| Compound | Space group | Method | Volume [Å³/atom] | measured |
|---|---|---|---|---|
| In5AlN6 | P31m | DFT (PBEsol) | 14.5 | - |
| chalcopyrite CuInSe2 | I-42d | r2SCAN meta-GGA | 24.6 | volume = 24.29 Å³/atom (diffraction) |
| LaSi2NbO8 | I-4m2, no. 119 | DFT-LDA | 11.5 | - |
| IrRhAl2 | P4/mmm | PET-OMat-S (machine-learned potential) | 13.6 | - |
| HfSnO4 | I41/amd | LAK | 13.1 | - |
| ZnCd2Te3 | Pm, no. 6 | DFT (PBEsol) | 32.1 | - |
| wurtzite AlAs | - | PBE+D3(BJ) | 23.1 | AlAs (F-43m): volume = 22.67 Å³/atom (diffraction) |
| HfTiO4 | P4/nbm | PET-OMAD-S (machine-learned potential) | 10.2 | - |